Computed values

Compound & Space group & Case & observed & Method & Result \\
\hline
half-Heusler MgPtSb & F-43m & - & a = 6.263 Å (filled zincblende type) & DFT (PBEsol) & mass density 9.178 g/cm^3; mean NN distance 2.716 angstrom; unit cell dimension a 6.273 angstrom; average Pt-site bond length (8 nearest neighbors) 2.716 angstrom \\
NaCl-type barium sulfide & - & (001) plane strained biaxially by -1% & unstrained BaS (cubic, Fm-3m): density 4.25 g/cm³ (298 K) & DFT (r2SCAN) & mass density 4.318 g/cm^3; mean NN distance 3.179 angstrom; minimum first-shell distance around Ba 3.179 angstrom; d_max from Ba to its first coordination shell 3.222 angstrom; (001) out-of-plane strain 0.361 % \\
rock-salt strontium telluride & - & (110) plane strained biaxially by +1.2% & unstrained SrTe (rock-salt, Fm-3m): density 4.83 g/cm³ & DFT (PBEsol) & mass density 4.881 g/cm^3; mean NN distance 3.310 angstrom; minimum first-shell distance around Sr 3.310 angstrom; d_max from Sr to its first coordination shell 3.343 angstrom; (110) out-of-plane strain -0.814 % \\
rock-salt HfC & Fm-3m & - & density 12.3 g/cm³ (cubic, 293 K), a = 4.64 Å (powder, X-ray diffraction) & DFT (PBEsol) & mass density 12.94 g/cm^3; mean NN distance 2.303 angstrom; unit cell dimension a 4.607 angstrom; average Hf-site bond length (6 nearest neighbors) 2.303 angstrom \\
Nb & Im-3m & -2% uniaxial strain along [110] & unstrained Nb (bc cubic, Im-3m): density 8.57 g/cm³ (293 K) & DFT (r2SCAN) & mass density 8.587 g/cm^3; mean NN distance 2.825 angstrom; minimum first-shell distance around Nb 2.825 angstrom; d_max from Nb to its first coordination shell 2.892 angstrom; average transverse strain 0.932 % \\
CaRh2P2 & I4/mmm & - & a = 4.018, c = 9.655 Å (ThCr2Si2-type collapsed tetragonal, single crystal, X-ray diffraction) & DFT (PBEsol) & mass density 6.684 g/cm^3; mean NN distance 2.450 angstrom; unit cell dimension a 3.981 angstrom; lattice parameter c 9.652 angstrom; average Ca-site bond length (20 nearest neighbors) 3.232 angstrom \\
vacancy-ordered double perovskite rubidium hexachlorostannate & - & - & a = 10.02 Å (single crystal, 105 K, single-crystal X-ray diffraction) & DFT (r2SCAN) & mass density 3.186 g/cm^3; mean NN distance 2.702 angstrom; unit cell dimension a 10.15 angstrom; average Sn-site bond length (6 nearest neighbors) 2.447 angstrom \\
rhombohedral gold gallium oxide AuGaO2 & R-3m & - & - & DFT (PBEsol) & mass density 10.35 g/cm^3; mean NN distance 2.018 angstrom; unit cell dimension a 3.001 angstrom; lattice parameter c 18.43 angstrom; average Au-site bond length (2 nearest neighbors) 2.076 angstrom \\
Sc3In & Pm-3m & - & a = 4.46 Å; Sc3In (hexagonal, P63/mmc): density 4.38 g/cm³ & DFT (PBEsol) & mass density 4.671 g/cm^3; mean NN distance 3.154 angstrom; unit cell dimension a 4.461 angstrom; average Sc-site bond length (12 nearest neighbors) 3.154 angstrom \\
trigonal Ni-Cu-Ga compound NiCuGa & P3m1 & - & - & DFT (PBEsol) & mass density 8.755 g/cm^3; mean NN distance 2.459 angstrom; unit cell dimension a 2.660 angstrom; lattice parameter c 5.942 angstrom; average Ga-site bond length (12 nearest neighbors) 2.586 angstrom \\
cubic diamond (carbon) & - & (001) plane strained biaxially by -1% & unstrained C (diamond, Fd-3m): density 3.52 g/cm³ (300 K) & DFT (PBEsol) & mass density 3.609 g/cm^3; mean NN distance 1.531 angstrom; minimum first-shell distance around C 1.531 angstrom; d_max from C to its first coordination shell 1.531 angstrom; (001) out-of-plane strain 0.267 % \\
NaYSe2 & R-3m & - & a = 4.118, c = 20.82 Å (α-NaFeO2 type, hexagonal axes) & DFT (PBEsol) & mass density 4.493 g/cm^3; mean NN distance 2.885 angstrom; unit cell dimension a 4.086 angstrom; lattice parameter c 20.69 angstrom; average Se-site bond length (6 nearest neighbors) 2.924 angstrom \\
tetragonal Sc2BSi2 & I4/mmm & - & - & DFT (r2SCAN) & mass density 2.803 g/cm^3; mean NN distance 2.205 angstrom; unit cell dimension a 3.823 angstrom; lattice parameter c 12.72 angstrom; avg. 1NN shell distance (Si site) 1.896 angstrom \\
hexagonal ruthenium aluminide & P-6m2 & - & RuAl (CsCl type (B2), Pm-3m): density 7.87 g/cm³ (theoretical density) & DFT (PBEsol) & mass density 7.750 g/cm^3; mean NN distance 2.546 angstrom; unit cell dimension a 2.859 angstrom; lattice parameter c 3.875 angstrom; average Al-site bond length (12 nearest neighbors) 2.702 angstrom \\
cubic Rh-Al-Zn compound Rh4AlZn3 & Im-3m & - & - & DFT (PBEsol) & mass density 10.03 g/cm^3; mean NN distance 2.575 angstrom; unit cell dimension a 5.946 angstrom; average nearest-neighbor distance around Zn (CN = 8) 2.575 angstrom; average nearest-neighbor distance around Al (CN = 8) 2.575 angstrom \\
cubic Ta-Ti-Rh compound TaTiRh6 & Fm-3m & - & - & DFT (PBEsol) & mass density 12.57 g/cm^3; mean NN distance 2.704 angstrom; unit cell dimension a 7.648 angstrom; average nearest-neighbor distance around Ti (CN = 12) 2.704 angstrom; average nearest-neighbor distance around Ta (CN = 12) 2.704 angstrom \\
zinc-blende AlAs & F-43m & -1.5% biaxial strain in the (001) plane & unstrained AlAs (F-43m): density 3.73 g/cm³ (300 K) & DFT (PBEsol) & mass density 3.764 g/cm^3; mean NN distance 2.445 angstrom; minimum first-shell distance around Al 2.445 angstrom; d_max from Al to its first coordination shell 2.445 angstrom; (001) out-of-plane strain 1.478 % \\
CdMgSSe & R3m & - & - & DFT (PBEsol) & mass density 4.055 g/cm^3; mean NN distance 2.494 angstrom; unit cell dimension a 4.164 angstrom; lattice parameter c 20.27 angstrom; average Mg-site bond length (4 nearest neighbors) 2.525 angstrom \\
hexagonal magnesium scandium boride Mg3ScB8 & P6/mmm & - & - & DFT (PBEsol) & mass density 2.963 g/cm^3; mean NN distance 2.001 angstrom; unit cell dimension a 6.148 angstrom; lattice parameter c 3.499 angstrom; average nearest-neighbor distance around Mg (CN = 12) 2.488 angstrom; average nearest-neighbor distance around Sc (CN = 12) 2.505 angstrom \\
orthorhombic VNbCN & Pmm2 & - & - & DFT (r2SCAN) & mass density 7.018 g/cm^3; mean NN distance 2.155 angstrom; unit cell dimension a 2.761 angstrom; unit-cell parameter b 2.912 angstrom; lattice parameter c 4.998 angstrom; average V-site bond length (6 nearest neighbors) 2.143 angstrom \\
PbSiGe2 & P-4m2 & - & - & DFT (PBEsol) & mass density 6.111 g/cm^3; mean NN distance 2.508 angstrom; unit cell dimension a 4.146 angstrom; lattice parameter c 6.014 angstrom; average Pb-site bond length (4 nearest neighbors) 2.681 angstrom \\
delafossite copper scandium oxide & R-3m & - & a = 3.22, c = 17.1 Å (3-layer polytype, powder) & DFT (r2SCAN) & mass density 4.548 g/cm^3; mean NN distance 1.902 angstrom; unit cell dimension a 3.224 angstrom; lattice parameter c 17.10 angstrom; average nearest-neighbor distance around Sc (CN = 6) 2.123 angstrom \\
cubic magnesium lead silicide Mg8Pb3Si & Pm-3m & - & - & DFT (PBEsol) & mass density 4.667 g/cm^3; mean NN distance 2.845 angstrom; unit cell dimension a 6.697 angstrom; average nearest-neighbor distance around Pb (CN = 8) 2.928 angstrom; average nearest-neighbor distance around Si (CN = 8) 2.817 angstrom \\
TaAl & P4/mmm & - & - & DFT (PBEsol) & mass density 10.54 g/cm^3; mean NN distance 2.802 angstrom; unit cell dimension a 2.802 angstrom; lattice parameter c 4.175 angstrom; average Ta-site bond length (12 nearest neighbors) 2.853 angstrom \\